DFT results

Formula, Symmetry, System, Functional, Remark, Result, observed
Ga₇N₃As₄, "R3, #146", "O incorporated on the N sublattice (O_{N}), 1 in 6", PBEsol, doubtful, theoretical widest gap near the Fermi level 0.209 eV, -
Zn₃Cd₃S₂Se₄, "Cm, #8", "Br incorporated on the S sublattice (Br_{S}) (site 2 of 2), 1 in 6", HSE06, -, theoretical widest gap near the Fermi level 1.825 eV; theoretical gap between filled and empty levels 0.000 eV, -
B₅N₄P, "Imm2, #44", "neutral Li at an interstitial site (Liᵢ), 70-atom cell", HSE06, -, theoretical widest gap near the Fermi level 1.172 eV; theoretical gap between filled and empty levels 0.000 eV, -
CuLaCaSSe₂, "Cmcm, #63", -, HISS+SOC, -, theoretical widest gap near the Fermi level 2.230 eV; theoretical gap between filled and empty levels 2.230 eV, -
NiCl₂, "P6₃mc, #186", "Al incorporated on the Ni sublattice (Al_{Ni}), 1 in 18", MS-PBEl, -, theoretical widest gap near the Fermi level 2.099 eV; theoretical gap between filled and empty levels 0.000 eV, undoped NiCl2 (phase not stated): band gap = 4.7 eV (charge-transfer gap)
ordered HgIn₀.₅Al₀.₅Cl₂, "Cm, #8", -, MN15-L, -, theoretical widest gap near the Fermi level 1.138 eV; theoretical gap between filled and empty levels 1.138 eV, -
MnBi2Te4, P-1, -, HISS, not the ground state, theoretical widest gap near the Fermi level 1.310 eV; theoretical gap between filled and empty levels 1.310 eV; largest spin moment on one atom 4.698 μB, "MnBi2Te4 (R-3m): band gap = 0.17 eV (single crystal, 30 K, infrared interband onset), ordered moment = 4.04 μB (for Mn, 10 K, neutron powder diffraction)"
Sn₂BaCs₂Te₄, "C2/m, #12", "neutral missing Cs atom (V_{Cs}), 27-atom cell", HSE06, -, theoretical widest gap near the Fermi level 1.016 eV; theoretical gap between filled and empty levels 0.000 eV, -
Tl₂Se₂O₅, "P1, #1", "neutral missing Tl atom (V_{Tl}) (5-fold site), 27-atom cell", LDA, -, theoretical widest gap near the Fermi level 2.608 eV; theoretical gap between filled and empty levels 0.105 eV, -
wurtzite-stannite MnCu₂GeS₄, -, "neutral Cu antisite on the Ge site (Cu_{Ge}), 32-atom cell", HSE06, -, theoretical widest gap near the Fermi level 1.069 eV; theoretical gap between filled and empty levels 0.000 eV; net spin moment of the cell 17 μB; largest spin moment on one atom 4.404 μB, undoped MnCu2GeS4 (Pmn21): band gap = 1.9 eV
ordered CdS₀.₅Se₀.₅, "Pmm2, #25", "neutral missing Se atom (V_{Se}) (site 1 of 3), 32-atom cell", DD-r2SCANH, -, theoretical widest gap near the Fermi level 2.428 eV; theoretical gap between filled and empty levels 2.428 eV, -
Ag₂SrSeTe, "P3m1, #156", "neutral Te antisite on the Se site (Te_{Se}), 30-atom cell", HSE06, -, theoretical widest gap near the Fermi level 1.312 eV; theoretical gap between filled and empty levels 1.312 eV, -
ordered CdS₀.₇₅Se₀.₂₅, "P4̄m2, #115", "Br incorporated on the S sublattice (Br_{S}) (site 1 of 2), 1 in 12", HSE06, -, theoretical widest gap near the Fermi level 1.735 eV; theoretical gap between filled and empty levels 0.000 eV, -
CoPSe, Pca21, "Si substituting for P, 1 in 8", PBEsol, -, theoretical widest gap near the Fermi level 0.656 eV; theoretical gap between filled and empty levels 0.000 eV, -
Hg₂Cd₃MgTe₆, "P1, #1", "In incorporated on the Hg sublattice (In_{Hg}) (site 1 of 2), 1 in 4", MS1, -, theoretical widest gap near the Fermi level 0.266 eV; theoretical gap between filled and empty levels 0.000 eV, -
Li2BeSiSe4, I-4, "Zn substituting for Li (site 1 of 2), 10% Zn", HSE06, -, theoretical widest gap near the Fermi level 3.484 eV; theoretical gap between filled and empty levels 0.000 eV, -
FeSi₂, "Cmce, #64", -, r2SCAN, -, theoretical widest gap near the Fermi level 0.884 eV; theoretical gap between filled and empty levels 0.884 eV, "band gap = 0.85 eV (β, direct, approximate)"
stannite Cu2ZnGeS4, I-42m, "B replacing Cu, on 1 of 8 sublattice sites", PBEsol, -, theoretical widest gap near the Fermi level 0.234 eV; theoretical gap between filled and empty levels 0.000 eV, "undoped Cu2ZnGeS4 (stannite, I-42m): band gap = 2.25 eV (300 K, direct)"
BaPb2S3, P-3m1, -, HSE06, -, theoretical widest gap near the Fermi level 1.836 eV; theoretical gap between filled and empty levels 1.836 eV, -
C₂NH₈Br, "P2₁/m, #11", "Se incorporated on the Br sublattice (Se_{Br}), 1 in 4", r2SCAN+rVV10, -, theoretical widest gap near the Fermi level 3.664 eV; theoretical gap between filled and empty levels 0.785 eV, -
two-layer pseudowollastonite (CaSiO₃), -, "Au incorporated on the Si sublattice (Au_{Si}) (site 2 of 2), 1 in 6", HSE06, -, theoretical widest gap near the Fermi level 2.694 eV; theoretical gap between filled and empty levels 1.839 eV; net spin moment of the cell 1 μB; largest spin moment on one atom 0.392 μB, -
ordered AlP₀.₆As₀.₄, "Cm, #8", "Sb incorporated on the P sublattice (Sb_{P}) (site 2 of 3), 1 in 15", AM05, -, theoretical widest gap near the Fermi level 1.330 eV; theoretical gap between filled and empty levels 1.330 eV, -
ordered In₀.₁₂₅Ga₀.₈₇₅Se₀.₅S₀.₅, "Pm, #6", "neutral missing Se atom (V_{Se}) (site 2 of 4), 32-atom cell", rVV10, -, theoretical widest gap near the Fermi level 0.295 eV; theoretical gap between filled and empty levels 0.295 eV, -
TlSr₂SbO₆, "R3̄, #148", "neutral missing O atom (V_{O}), 30-atom cell", HISS, -, theoretical widest gap near the Fermi level 1.468 eV; theoretical gap between filled and empty levels 1.468 eV, -